We ran HSE on Al2 Co3 Ir2 Pt1 [Pmmm] ((001) in-plane biaxial strain of -0.5%) and found that its computed VBM–CBM gap is 0.00 eV. We ran HSE on B2 Ga2 P3 Sb1 [R3m] (at the lattice parameters of Al₂B₂P₃Sb) and found that its computed VBM–CBM gap is 1.28 eV. We ran HSE on Co1 Pd2 Pt1 Si5 [P3m1] (+3% axial strain in the [0001] direction) and found that its computed VBM–CBM gap is 0.00 eV. We ran WC on O6 Sc1 Y3 [R3̄] (at 16 GPa) and found that its computed VBM–CBM gap is 4.94 eV. When stillwellite-type BaBPO₅ is calculated with LC-ωPBE, the computed VBM–CBM gap is 13.24 eV. When C1 Si7 [Pm] ((100) in-plane biaxial strain of +3%) is calculated with DFT-LDA, the computed VBM–CBM gap is 0.00 eV. When As2 Be1 [C2/c] ((001) in-plane biaxial strain of +1.6%) is calculated with TPSSh, the computed VBM–CBM gap is 0.93 eV. We ran HSE on Cu1 Ni2 Pt1 Ti4 [P4mm] and found that its computed VBM–CBM gap is 0.00 eV. When Hf1 O5 W1 [Pm] ((001) in-plane biaxial strain of +2%, no out-of-plane cell relaxation) is calculated with WC, the computed VBM–CBM gap is 1.47 eV. We ran HSE on B1 N4 Sc3 [Imm2] and found that its computed VBM–CBM gap is 2.81 eV. We ran HSE on Ba2FeCuO4 [C2/m] (at 4.5 GPa) and found that its computed VBM–CBM gap is 2.85 eV. We ran r²SCAN on MgPb3Sn2S6 [P3m1] (-1% biaxial strain in the (0001) plane) and found that its computed VBM–CBM gap is 0.00 eV. We ran LC-ωPBE on C₄H₆N₂O₄ [P1̄] (at 1 GPa) and found that its computed VBM–CBM gap is 10.43 eV. We ran HSE on CaTe [Pm-3m] (at 0.5 GPa) and found that its computed VBM–CBM gap is 0.38 eV. Experiment gives CaTe (Fm-3m) at ambient pressure an optical gap of 4.1 eV. We ran r²SCAN on Ga1 La1 N2 [P3₁21] and found that its computed VBM–CBM gap is 3.04 eV. We ran HSE on Ca2ZnSb2 [C2/m] (+2% biaxial strain in the (010) plane, other dimensions held) and found that its computed VBM–CBM gap is 0.29 eV.